{"compound": "F₆NiRb₂", "space_group": "#225", "system": "ε_biax = +3% in the (001) plane", "method": "r2SCAN", "theoretical band-gap energy [eV]": 2.6}
{"compound": "BIn₄P₅", "space_group": "#8", "system": "ε_biax = -1% in the (001) plane", "method": "r2SCAN", "theoretical band-gap energy [eV]": 0.5}
{"compound": "sinoite (N₂OSi₂)", "system": "ε_biax = -3% in the (001) plane", "method": "HSE06@PBE", "theoretical band-gap energy [eV]": 7.1}
{"compound": "demicheleite-(Br) (BiBrS)", "method": "HSE06@PBE", "theoretical band-gap energy [eV]": 2.6, "expt.": "band gap = 1.95 eV (experimental value quoted from Springer Materials)"}
{"compound": "LiRbSe", "space_group": "#216", "method": "PBE0", "theoretical band-gap energy [eV]": 3.5}
{"compound": "AlGaO₃", "space_group": "#161", "system": "+2.4% (0001) biaxial strain, out-of-plane dimension fixed", "method": "PBE0@PBE", "theoretical band-gap energy [eV]": 5.8, "expt.": "AlGaO3 (alloy, R-3c): band gap = 6.45 eV (film, XPS energy-loss onset)"}
{"compound": "AgGeLi₂", "space_group": "#166", "system": "at 6 GPa", "method": "LDA", "theoretical band-gap energy [eV]": 0.0}
{"compound": "GaS", "system": "two-dimensional crystal", "method": "HSE06@PBE", "theoretical band-gap energy [eV]": 3.1}
{"compound": "Ge₂N₄Si", "space_group": "#11", "method": "PBE", "theoretical band-gap energy [eV]": 3.0}
{"compound": "GeSiTi₂", "space_group": "#51", "system": "ε_biax = +4.5% in the (100) plane", "method": "LDA", "theoretical band-gap energy [eV]": 0.0}
{"compound": "Sc₂Se₄Sn", "space_group": "#119", "method": "WC", "remark": "doubtful: the gap is so narrow that the bands may be crossed or inverted", "theoretical band-gap energy [eV]": 0.1}
{"compound": "Al₂GaN₄Y", "space_group": "#156", "system": "at the lattice parameters of ScGaAl₂N₄", "method": "B3LYP", "theoretical band-gap energy [eV]": 3.5}
{"compound": "Co2MoAl", "space_group": "Fm-3m", "method": "LAK", "theoretical band-gap energy [eV]": 0.0}
{"compound": "Sr2Cl2BrI", "space_group": "R3m", "system": "+3.6% biaxial strain in the (0001) plane, other dimensions held", "method": "PBE", "theoretical band-gap energy [eV]": 4.1}
{"compound": "Al₂O₆SnSr", "space_group": "#155", "method": "HSE06", "theoretical band-gap energy [eV]": 2.1}
{"compound": "CrLiO₆Si₂", "space_group": "#15", "system": "ISPIN = 1", "method": "PBE", "theoretical band-gap energy [eV]": 0.0}
{"compound": "Ge₂Si", "space_group": "#156", "system": "+0.75% uniaxial deformation along [112̄0]", "method": "PBEsol", "theoretical band-gap energy [eV]": 0.3}
{"compound": "Cd₅S₄Se", "space_group": "#160", "system": "at 2 GPa", "method": "PBE", "theoretical band-gap energy [eV]": 0.7}
{"compound": "rutile F₂Zn", "space_group": "#136", "system": "ε_biax = +0.8% in the (001) plane", "method": "PBE0@PBE", "theoretical band-gap energy [eV]": 6.8, "expt.": "unstrained F2Zn (P42/mnm): band gap = 7.0 eV"}
{"compound": "AlAs", "space_group": "#205", "method": "PBEsol", "theoretical band-gap energy [eV]": 0.4, "expt.": "AlAs (F-43m): band gap = 2.15 eV (300 K)"}
{"compound": "BaMg₂Pb", "space_group": "#123", "method": "LDA", "theoretical band-gap energy [eV]": 0.0}
{"compound": "rutile O₂Ti", "method": "GW (G0W0 from PBE)", "theoretical band-gap energy [eV]": 3.1, "expt.": "band gap = 3.0 eV (rutile, bulk)"}
{"compound": "LiAg7O4", "space_group": "R-3m", "method": "mBJ", "theoretical band-gap energy [eV]": 0.9}
{"compound": "Al₆As₃PSb₂", "space_group": "#156", "method": "revPBE", "theoretical band-gap energy [eV]": 0.0}
{"compound": "Ba₃O₇Zr₂", "space_group": "#139", "method": "r2SCAN+rVV10", "theoretical band-gap energy [eV]": 3.7}
{"compound": "Li3PSeS3", "space_group": "Cm", "method": "RPBE", "theoretical band-gap energy [eV]": 2.6}
{"compound": "CrZrCN", "space_group": "Cm", "method": "PBEsol", "theoretical band-gap energy [eV]": 0.0}
{"compound": "CCl₁₂Ga₇", "space_group": "#148", "method": "PBE", "theoretical band-gap energy [eV]": 0.0}
{"compound": "GeHf2O6", "space_group": "C222", "system": "+1.5% biaxial strain in the (100) plane", "method": "PBE", "theoretical band-gap energy [eV]": 4.3}
{"compound": "GeMgPSb", "space_group": "#160", "method": "PBE+D3(BJ)", "theoretical band-gap energy [eV]": 0.0}
{"compound": "half-Heusler LiPZn", "method": "GW (G0W0 from PBE)", "theoretical band-gap energy [eV]": 1.8, "expt.": "band gap = 2.04 eV (half-Heusler)"}
{"compound": "LaY3O6", "space_group": "R3", "system": "-1.5% biaxial strain in the (0001) plane", "method": "vdW-DF-cx", "theoretical band-gap energy [eV]": 4.4}